Calculated properties

[r²SCAN] H4HfMg (R-3m): cell volume per atom = 8.6 A^3/atom
[r2SCAN+rVV10] BiCsPd5S2 (P4/mmm): cell volume per atom = 20.3 A^3/atom
[GGA-PBEsol] Ba3F12Li4Sr (Im-3m): cell volume per atom = 12.1 A^3/atom
[r2SCAN+rVV10] BaCuTe3Y (Cmcm): cell volume per atom = 30.9 A^3/atom; vs experiment: volume = 30.44 Å³/atom (diffraction)
[r2SCAN+rVV10] NaCu3P (P4/nmm), no spin: cell volume per atom = 14.5 A^3/atom
[r2SCAN+rVV10] Sb (Im-3m): cell volume per atom = 26.5 A^3/atom; vs experiment: Sb (R-3m): volume = 30.20 Å³/atom (diffraction)
[r²SCAN] tetragonal AsCuMn: cell volume per atom = 15.1 A^3/atom
[r²SCAN] KSb(PO4)2 (R-3): cell volume per atom = 14.0 A^3/atom